Calculated properties

ZrSn4S10 (P-3m1)
functional: PBE+D3(BJ)
E_f: -0.76 eV/atom

NaCl-type NaH
functional: DFT (PBEsol)
remark: without LO-TO splitting
highest Γ-point phonon frequency: 520 cm⁻¹
experiment: highest zone-centre phonon 500.3 cm⁻¹ (powder, zone-centre TO phonon)

Cd2SSe (P-4m2), +3% (001) biaxial strain, out-of-plane dimension fixed
functional: DFT (PBEsol)
calculated band gap: 0.55 eV

Pt3S2Se4 (P-3m1), -1.5% uniaxial strain along [11-20]
functional: PBE+D3(BJ)
remark: doubtful
density of states within about 0.2 eV of the Fermi energy: 0.175 states/eV per atom

NiTi5Ge3Si3 (Imm2)
functional: SevenNet-l3i5 (machine-learned potential)
remark: doubtful: it relaxed to a cell whose proportions differ from the given one's by over 8%
cell volume per atom: 14.7 Å³ per atom

Mo3TiN4 (P-6m2)
functional: DFT (PBEsol)
remark: doubtful: it includes the strain energy of another functional's geometry
E_f: -0.88 eV/atom

GaTe, sheet, +1% biaxial strain in its plane
functional: DFT-LDA
orientationally averaged effective hole mass (harmonic average): 0.326 m0

Pb2SbNbO6 (Amm2), -1% biaxial strain parallel to (010)
functional: DFT (PBE)
cell volume per atom: 19.0 Å³ per atom

HfSiGe2O8 (P-1)
functional: MACE-MPA-0 (machine-learned potential)
E_f: -2.44 eV/atom

Ni3Fe3Si2 (Pmmm)
functional: DFT-LDA
total magnetic moment per atom: 0.77 μB per atom

HfAl2SrO6 (R32), cell parameters taken from BaAl2HfO6
functional: r²SCAN+rVV10
calculated smallest direct gap: 4.208 eV

In2Au (Fm-3m)
functional: DFT (PBEsol)
density of states within about 0.2 eV of the Fermi energy: 0.346 states/eV per atom
mean Fermi velocity ⟨vF⟩: 11.42 10⁵ m/s

Si4GeSn3 (Cm)
functional: DFT (PBEsol)
E_f: 0.10 eV/atom

CrO3 (Ama2), uniaxial strain ∥ [001]: -0.75%
functional: PBE+D3(BJ)
a-axis lattice constant: 5.750 angstrom
unit cell dimension b: 8.504 angstrom
unit cell dimension c: 4.747 angstrom
D_calc: 2.862 g cm⁻³
mean nearest-neighbour (NN) spacing: 1.626 angstrom
minimum distance from O to its nearest neighbors: 1.581 angstrom
experiment: CrO3 (Ama2): a = 5.743, b = 8.557, c = 4.789 Å (diffraction, on the paper's own axes); unstrained CrO3 (Ama2): density 2.8 g/cm³

SnZn2GeO6 (R3), P = 4 GPa
functional: HSE06 hybrid DFT
calculated smallest direct gap: 3.971 eV

Mo2ZrHfN4 (Pmm2), ordered Pmm2 structure with 62% unlike-atom pairs
functional: DFT (PBEsol)
density of states within about 0.4 eV of the Fermi energy: 0.337 states/eV per atom
total energy with respect to the Pmm2 configuration with 46% unlike-atom pairs: -137.5 meV/atom